[DFT-HSE06] LiBa4CuC2O10 [I-42m], +1.5% uniaxial strain along [100], other dimensions held: calculated band gap = 2.75 eV
[PBEsol+DMFT] CoMn8 [I4/mmm], keeping the CoNi8 lattice: largest lasting moment of a d shell in the paramagnet = 0.663 μB, largest instantaneous moment of a d shell = 2.145 μB, mass enhancement of the quasiparticles = 1.791
[DFT-PBEsol] SrTaN2 [R-3m], on the lattice of CaTaN2: density of states within about 0.2 eV of the Fermi level = 0.319 states/eV per atom, mean Fermi velocity = 6.084 10⁵ m/s, Drude plasma energy (mean over directions) = 5.555 eV, Drude plasma energy (in the basal plane) = 5.817 eV, Drude plasma energy (along c) = 4.991 eV, resistivity times mean free path, ρλ (mean over directions) = 10.94 10⁻¹⁶ Ω m²
[HSE06+D3(BJ)] Zr3S2Se4 [P-3m1], -1% (0001) biaxial strain: volume = 22.6 Å³/atom
[r²SCAN+D3(BJ)] magnesium monoxide [P4_2/mnm]: mean electronic relative permittivity = 2.757, long-wavelength refractive index (mean over directions) = 1.660, birefringence (extraordinary less ordinary index) = -0.014; vs measured: MgO (Fm-3m): electronic permittivity 3 (from n squared), refractive index 1.735 (at 589 nm)
[r²SCAN+SOC] WTi2C3 [Cm]: density of states within about 0.2 eV of the Fermi level = 0.400 states/eV per atom
[LAK] TaNbW2 [Fm-3m]: volume = 17.5 Å³/atom
[DFT-r2SCAN] BeZnSe2 [R3m]: lattice constant a = 3.832 Å, lattice constant c = 18.85 Å, density = 4.830 g/cm³, mean distance to the nearest neighbour = 2.290 Å, shortest distance from Zn to its first shell of neighbours = 2.402 Å, longest distance from Zn to its first shell of neighbours = 2.438 Å